PBEsol predicts that the PtNi₃ (100) surface [C2/m, #12] (4.2-Å-thick slab) has a D(E) averaged from about 0.2 eV below to about 0.2 eV above EF of 1.949 states/eV per atom, a near-EF spin polarization of -77.15 % and a largest single-site spin moment (m_max) of 0.774 μB. In experiments on SiO2 (P3221), the volume is 12.58 Å³/atom (298 K, diffraction). MACE-MPA-0 (machine-learned potential) predicts that silicon(IV) oxide (SiO₂) [Pna2₁, #33] has a volume per atom of 15.7 Å³ per atom.